NbMo (space group P4/mmm), superlattice with 3/3 periodicity / DFT-PBEsol / density 9.615 g/cm³ / mean distance to the nearest neighbour 2.754 Å / lattice constant a 3.185 Å / lattice constant c 9.645 Å / mean distance from Mo to its 8 nearest neighbours 2.741 Å / mean distance from Nb to its 8 nearest neighbours 2.794 Å
ordered Ge0.25Si0.75 (space group P3m1), -1.6% (0001) biaxial strain / DFT-HSE06 / calculated band gap 1.04 eV
NaZnAs (space group P4/nmm) / DFT-PBEsol / lattice constant a 4.121 Å / lattice constant c 7.051 Å / density 4.529 g/cm³ / mean distance to the nearest neighbour 2.726 Å / mean distance from Zn to its 4 nearest neighbours 2.569 Å [observed: a = 4.176 Å]
KNa2Sb (space group Fm-3m), under an applied pressure of 6 GPa / PET-MAD-S 1.6 (machine-learned potential) / mean lattice thermal conductivity at 300 K 4.962 W/(m K) / mean lattice thermal conductivity at 300 K with a single isotope of each element 4.989 W/(m K)
TaNbMoP3 (space group P3m1) / DFT-r2SCAN / lowest optical phonon at the zone centre (negative if imaginary) 142.7 cm⁻¹
B3 aluminium arsenide / PET-MAD-S 1.6+D3(BJ) (machine-learned potential) / volume 22.6 Å³/atom [observed: volume = 22.67 Å³/atom (diffraction)]
CaBe2Sb2 (space group P-3m1) / HSE06@PBE / calculated band gap 0.80 eV
cubic Laves phase ZrV2 / DFT-PBEsol / density of states within about 0.2 eV of the Fermi level 1.858 states/eV per atom / shear modulus (Hill average) 13.90 GPa / Young's modulus (Hill average) 40.46 GPa / elastic constant C11 176.0 GPa / elastic constant C12 139.3 GPa / elastic constant C44 11.53 GPa [observed: Young's modulus = 54.5 GPa (resonant ultrasound spectroscopy)]
rubidium azide (space group P4/mmm), +3% (100) biaxial strain / PET-MAD-S 1.6 (machine-learned potential) / volume 20.5 Å³/atom
LaCo2B2 (space group I4/mmm) / DFT (LDA) / density of states within about 0.2 eV of the Fermi level 0.429 states/eV per atom
face-centered cubic aluminium, -0.8% (111) biaxial strain / DFT-r2SCAN / volume 15.8 Å³/atom [observed: unstrained Al (Fm-3m): volume = 16.60 Å³/atom (diffraction)]
Nb2CN (space group P-6m2), with the lattice vectors of Zr2CN / DFT-PBEsol / density of states within about 0.2 eV of the Fermi level 0.486 states/eV per atom